antiperovskite AlLa$_{3}$N
functional: r²SCAN+rVV10
mean atomic volume: 26.3 Å³ per atom

LaBiSn2O7 [Fd-3m], random alloy
functional: r²SCAN
remark: The cell didn't keep the structure that is given, since the atoms of one kind of site moved 0.26 Å together, so its values are those of a distorted form
mean atomic volume: 14.0 Å³ per atom

AgIn$_{x}$Al$_{1-x}$O$_{2}$ (x = 0.233) [R-3m, No. 166], random mixed crystal
functional: r²SCAN
mean atomic volume: 11.8 Å³ per atom

Ge$_{x}$Mg$_{1-x}$Se (x = 0.75) [Immm, No. 71], random mixed crystal
functional: r²SCAN+rVV10
remark: The cell didn't keep the structure that is given, since the atoms of one kind of site moved 0.13 Å together, so its values are those of a distorted form; The semilocal gap was 0.16 eV narrower at other k-points than at the end members' valleys, so the gap is too wide by about that
mean atomic volume: 22.2 Å³ per atom

Au$_{2}$AgF$_{8}$ [P2$_{1}$/c, No. 14]
functional: r²SCAN
mean atomic volume: 14.4 Å³ per atom
experiment: volume 14.38 Å³/atom (diffraction)

Ni$_{3}$FeNb$_{2}$ [P6$_{3}$/mmc, No. 194]
functional: r²SCAN
mean atomic volume: 13.1 Å³ per atom

TaSe$_{2}$ (tantalum diselenide) [R-3m, No. 166]
functional: r²SCAN+rVV10
mean atomic volume: 22.5 Å³ per atom
experiment: TaSe2 (P63/mmc): volume 21.67 Å³/atom (diffraction)

RbSbS$_{2}$ [P-1, No. 2]
functional: r²SCAN+rVV10
mean atomic volume: 29.3 Å³ per atom
experiment: RbSbS2 (P1): volume 29.52 Å³/atom (diffraction)

ZrTaSi [I4/mcm, No. 140], random mixed crystal
functional: r²SCAN
mean atomic volume: 17.5 Å³ per atom

YSi$_{1-x}$Ga$_{x}$ (x = 0.5) [Cmcm, No. 63], random mixed crystal
functional: r²SCAN
mean atomic volume: 22.8 Å³ per atom

CaIr$_{x}$Pt$_{1-x}$O$_{3}$ (x = 0.75) [Cmcm, No. 63], random mixed crystal
functional: r²SCAN
mean atomic volume: 11.3 Å³ per atom

W(S$_{1-x}$O$_{x}$)$_{2}$ (x = 0.2565) [R3m, No. 160], random mixed crystal
functional: r²SCAN+rVV10
mean atomic volume: 17.1 Å³ per atom

Ta$_{2}$CoSe$_{6}$ [P-1, No. 2]
functional: r²SCAN+rVV10
mean atomic volume: 22.0 Å³ per atom

(In$_{x}$La$_{1-x}$)$_{2}$O$_{3}$ (x = 0.896) [Ia-3, No. 206], random mixed crystal
functional: r²SCAN
mean atomic volume: 13.6 Å³ per atom

CuAl$_{x}$Ga$_{1-x}$Te$_{2}$ (x = 0.875) [I-42d, No. 122], random mixed crystal
functional: r²SCAN+rVV10
mean atomic volume: 27.0 Å³ per atom

Y$_{x}$Ca$_{1-x}$PtGe$_{2}$ (x = 0.5) [Immm, No. 71], random mixed crystal
functional: r²SCAN
mean atomic volume: 19.5 Å³ per atom